Computed values

GGA-PBEsol predicts that O$_6$Si$_2$Ti (C2) (+2% biaxial strain in the (100) plane) has an a of 9.353 Å, a lattice parameter b of 5.064 Å, a unit-cell edge length c of 5.800 Å, a theoretical density of 2.419 g cm⁻³, an average nearest-neighbour interatomic distance of 1.647 Å and a min. O–1NN distance of 1.626 Å.
GGA-PBE gives CHf$_2$N (Pmmm) a DOS within ~0.4 eV of E$_F$ of 0.225 states/eV per atom and an E − E(Pm ordering) of -4.406 meV atom⁻¹.
LAK gives B2 AuLu (+3% biaxial strain in the (001) plane) an average band velocity magnitude at E$_F$ of 7.634 10⁵ m/s and an avg. in-plane stress (+ = tension) of 2.900 GPa.
r²SCAN gives TiW$_7$ (Cmmm) a computed band gap of 0.00 eV.
TPSS predicts that a 2D sheet of InSe (-1.5% biaxial strain in its plane) has a directionally averaged hole effective mass (harmonic mean) of 5.744 m0, an energy relative to the unstrained structure of 3.676 meV atom⁻¹ and a mean in-plane stress (σ$_{xx}$ + σ$_{yy}$)/2 (negative in compression) of -0.998 N/m.
rev-vdW-DF2 gives BGaP$_2$ (P$\bar{6}$m2) an atomic volume of 20.4 Å3/atom.
r²SCAN+D3(BJ) gives Cu$_2$N$_2$Sr (P2/m) (-0.75% biaxial strain in the (010) plane) a computed band gap of 0.00 eV.
r²SCAN gives TaHfMoC3 (P3m1) a DOS within ~0.2 eV of E$_F$ of 0.389 states/eV per atom.
GGA-PBE predicts that HfTi3Si4 (Pm) (-0.75% biaxial strain in the (001) plane) has an atomic volume of 15.4 Å3/atom.
LDA (VWN) predicts that Zr2CN (R-3m) (remark: doubtful: it includes the strain energy of another functional's geometry) has a ΔE (vs. Fmmm phase) of 2.26 meV atom⁻¹.
PBE0@PBE gives cubic O$_3$SrZr (Pm$\bar{3}$m) a computed E$_g$^dir of 6.269 eV.
GGA-PBEsol predicts that O$_6$PbSr$_2$Zr (P4/mmm) has a formation energy from the elements of -2.52 eV/atom.
rVV10 predicts that BiPbPd (I4mm) (+1.5% biaxial strain in the (001) plane) (remark: doubtful: it includes the strain energy of another functional's geometry) has an energy relative to the unstrained structure of -8.315 meV atom⁻¹.
SevenNet-0 (machine-learned potential) gives K$_2$NbO$_6$Ta (P4/mmm) (remark: without LO-TO splitting) a maximum zone-center phonon frequency (no LO-TO splitting) of 829 cm^-1.
PET-OMat-S (machine-learned potential) predicts that ClV (Fm$\bar{3}$m) (remark: not the ground state) has a formation energy from the elements of 0.04 eV/atom.
r²SCAN gives Hf$_2$In$_2$O$_5$Se$_2$ (I4/mmm) (at 4 GPa) a DOS within ~0.4 eV of E$_F$ of 0.226 states/eV per atom.
GFN1-xTB (tight binding) gives wurtzite Si$_{0.5}$Ge$_{0.5}$ (P6$_3$mc) a computed E$_g$^dir of 1.044 eV.
PBE+D3(BJ) gives Se$_8$TaW$_3$ (Pmm2) (+3% biaxial strain in the (010) plane) an a of 3.416 Å, a lattice parameter b of 12.55 Å, a unit-cell edge length c of 5.925 Å, a theoretical density of 8.915 g cm⁻³, an average nearest-neighbour interatomic distance of 2.564 Å and a min. Se–1NN distance of 2.558 Å.
GGA-PBE gives Se$_5$WZr (I4mm) (at 1.5 GPa) an a of 6.864 Å, a unit-cell edge length c of 11.75 Å, a theoretical density of 4.018 g cm⁻³, an average nearest-neighbour interatomic distance of 2.399 Å, a min. Zr–1NN distance of 2.479 Å and a largest Zr–ligand distance in the first coordination shell of 2.552 Å.
r²SCAN gives cubic CTi$_2$ a formation energy from the elements of -0.80 eV/atom.
GGA-PBEsol predicts that ordered Zr$_{0.75}$Hf$_{0.25}$O$_2$ (R$\bar{3}$m) has a computed band gap of 3.36 eV.
SCAN predicts that AuLi$_3$O (Pm$\bar{3}$m) has a computed band gap of 1.47 eV.
SCAN gives CHfN$_2$W$_2$ (P3m1) (at 2 GPa) a DOS within ~0.4 eV of E$_F$ of 0.433 states/eV per atom.
GGA-PBEsol predicts that CoPd (R$\bar{3}$m) (+2% uniaxial strain along [0001]) has an atomic volume of 12.9 Å3/atom.
GGA-PBEsol predicts that BBe$_2$F$_2$O$_3$Rb (R32) has a directionally averaged hole effective mass (harmonic mean) of 2.510 m0.
PET-OMat-S (machine-learned potential) predicts that ordered RuGe$_{0.25}$Si$_{0.75}$ (R3) has a G$_{VRH}$ of 83.29 GPa, a VRH-averaged elastic modulus E of 217.6 GPa, a C$_{11}$ of 321.6 GPa, a C$_{12}$ of 133.6 GPa, a C$_{13}$ of 110.4 GPa and a C$_{33}$ of 334.2 GPa.
PET-OMat-S (machine-learned potential) predicts that GeS (R3m) has an atomic volume of 21.1 Å3/atom. Experimentally, GeS (Pnma) has a volume of 20.54 Å³/atom (diffraction).
r²SCAN+D3(BJ) gives InGaS2 (P3m1) a computed band gap of 1.47 eV.
MACE-MPA-0 (machine-learned potential) gives Pb2BiNbO6 (Amm2) an atomic volume of 17.6 Å3/atom.
LDA predicts that WTi3O8 (C2/m) (+1% biaxial strain in the (001) plane) (remark: doubtful) has an atomic volume of 10.4 Å3/atom.
PET-MAD-S 1.6 (machine-learned potential) gives N$_2$ScY (P4/mmm) a frequency of the lowest Γ-point optical mode (negative values denote imaginary frequencies) of 36.75 cm^-1.
GGA-PBEsol predicts that TaTi$_2$W$_3$ (P3m1) has an atomic volume of 16.0 Å3/atom.